Computed values

According to r²SCAN, Al₂CuIr (Cmme) (remark: doubtful) has a total EPC strength λ of 0.186 and an electron mean free path λ (300 K) of 59.98 nm.
At the GGA-PBEsol level, AgTi (Cmme) (on the lattice of MgTi) shows a total EPC strength λ of 1.015 and an electron mean free path λ (300 K) of 4.580 nm.
According to r²SCAN, Li2AuGa (F-43m) has a total EPC strength λ of 0.476 and an electron mean free path λ (300 K) of 10.61 nm.
According to r²SCAN, AuPtCa₂ (Amm2) has a total EPC strength λ of 0.151 and an electron mean free path λ (300 K) of 24.04 nm.
At the GGA-PBEsol level, orthorhombic tungsten phosphide (under uniaxial strain of +2% in the [100] direction, other dimensions fixed) shows a total EPC strength λ of 0.462 and an electron mean free path λ (300 K) of 4.475 nm. Measurements on unstrained WP (Pnma) find an electron–phonon coupling constant of 0.453 (single crystal, by McMillan's formula, McMillan formula).
According to GGA-PBEsol, ZnPd (P2₁3) has a total EPC strength λ of 0.369 and an electron mean free path λ (300 K) of 8.243 nm.
According to r²SCAN, Pd₃Ir (Pm-3m) has a total EPC strength λ of 0.339 and an electron mean free path λ (300 K) of 8.269 nm.
At the r²SCAN level, Mo₃Nb₂Ta (Amm2) shows a total EPC strength λ of 0.345 and an electron mean free path λ (300 K) of 11.63 nm.
According to r²SCAN, MoNbNi (Ima2) has a total EPC strength λ of 0.715 and an electron mean free path λ (300 K) of 2.187 nm.
At the r²SCAN level, PtTa₃ (Pm-3n) (remark: doubtful) shows a total EPC strength λ of 1.282 and an electron mean free path λ (300 K) of 1.074 nm.
According to r²SCAN, Al₄CuPtTi₂ (Amm2) has a total EPC strength λ of 0.515 and an electron mean free path λ (300 K) of 3.030 nm.
At the GGA-PBEsol level, Ti2Si (Immm) shows a total EPC strength λ of 0.310 and an electron mean free path λ (300 K) of 4.951 nm.